Mg₁₃Se₇S₆ (space group R-3, no. 148)
functional: HSE06 hybrid DFT
calculated band gap: 3.12 eV

ZnCoS₂ (space group P-4m2, no. 115)
functional: HSE06 hybrid DFT
calculated band gap: 3.40 eV

half-Heusler TiPtSn
functional: HSE06 hybrid DFT
calculated band gap: 1.31 eV

BaPr₄Cu₄ (space group Immm, no. 71)
functional: r2SCAN+rVV10
remark: 4f levels left out
calculated band gap: 0.00 eV

Ga₂AlN₃ (space group P3m1, no. 156)
functional: r2SCAN meta-GGA
calculated band gap: 2.66 eV
observed: Ga2AlN3 (alloy, P63mc): band gap = 4.09 eV (film, photoluminescence peak)

Sc₃AsSe₃ (space group Pm-3m, no. 221)
functional: r2SCAN meta-GGA
calculated band gap: 0.00 eV

RbTlIn₂Se₄ (space group I422, no. 97)
functional: r2SCAN+rVV10
calculated band gap: 2.47 eV

BeZnSb₄ (space group P4₁, no. 76)
functional: HSE06 hybrid DFT
calculated band gap: 1.15 eV

CdGeTe2 (space group Pnma)
functional: HSE06 hybrid DFT
calculated band gap: 0.27 eV

LiMoO₂ (space group I4₁/amd, no. 141)
functional: r2SCAN+U
calculated band gap: 3.04 eV

tetragonal TaRu
functional: r2SCAN meta-GGA
calculated band gap: 0.00 eV

Ca2PbZr3O9 (space group Pnma)
functional: HSE06 hybrid DFT
calculated band gap: 4.51 eV

3R-copper aluminum dioxide, start: r²SCAN
functional: GW (G₀W₀@r2SCAN)
calculated band gap: 3.10 eV

Mg₃Ga₃N₅ (space group P2/m, no. 10)
functional: HSE06 hybrid DFT
calculated band gap: 2.37 eV

rock-salt calcium monotelluride (space group Fm-3m, no. 225)
functional: r2SCAN meta-GGA
calculated band gap: 1.96 eV
observed: optical gap = 4.1 eV

PtSnTe (space group Pca2₁, no. 29)
functional: HSE06 hybrid DFT
calculated band gap: 0.19 eV